DFT results

HSE06 predicts that Ba3OsO6 [P-1] has a calculated bandgap of 1.00 eV.
HSE06 predicts that CuHg2GaTe4 [I-4] has a calculated bandgap of 0.61 eV.
HSE06 gives LiMgPtSb [F-43m] a calculated bandgap of 0.00 eV.
HSE06 gives K5NaO2Cl2 [Amm2] a calculated bandgap of 2.65 eV.
HSE06 predicts that CsGaCr2O8 [C2/m] has a calculated bandgap of 3.78 eV.
HSE06 gives TlCr2RhO8 [P-3m1] a calculated bandgap of 2.41 eV.
HSE06 predicts that LiHgPO4 [I-4] has a calculated bandgap of 3.69 eV.
HSE06 gives K3NpV2Se6 [C2/m] a calculated bandgap of 0.13 eV.
HSE06 gives Nb4CTe5 [C2/m] a calculated bandgap of 0.00 eV.
HSE06 gives TlAuPaTe3 [P21/m] a calculated bandgap of 1.06 eV.
r²SCAN gives ordered TiFeCoGa0.5Al0.5 [P-4m2] a calculated bandgap of 0.26 eV.
r²SCAN+U+rVV10 predicts that Na2Mn3Br6Cl2 [R-3m] has a calculated bandgap of 3.79 eV.
HSE06 gives LiCuIn2Se4 [I-4] a calculated bandgap of 1.56 eV. As measured, LiCuIn2Se4 (alloy, I-42d) has a band gap of 1.5 eV.
r²SCAN predicts that La2YPt2AgIn3 [Amm2] has a calculated bandgap of 0.00 eV.
HSE06 predicts that BaZr(AsO4)2 [P-3] has a calculated bandgap of 6.07 eV.
HSE06 gives ordered TiGe0.5Si0.5 [Amm2] a calculated bandgap of 0.00 eV.
HSE06 predicts that CrMnP2 [Pmn21] has a calculated bandgap of 0.00 eV.
HSE06 predicts that Ba2YGaS5 [P-1] has a calculated bandgap of 2.98 eV.
HSE06 predicts that Ba2Cu2O5 [Pna21] has a calculated bandgap of 2.55 eV.
HSE06 gives CuSbAsO6 [C2/c] a calculated bandgap of 3.60 eV.
HSE06 gives Sr2AuN [R3m] a calculated bandgap of 1.17 eV.
r²SCAN+rVV10 gives ordered Hg0.8Cd0.2Se [I-4m2] a calculated bandgap of 0.00 eV.
r²SCAN gives Hf4Pd15In [P4/mmm] a calculated bandgap of 0.00 eV.
HSE06 predicts that Cu2ScSe3 [C2/m] has a calculated bandgap of 0.00 eV.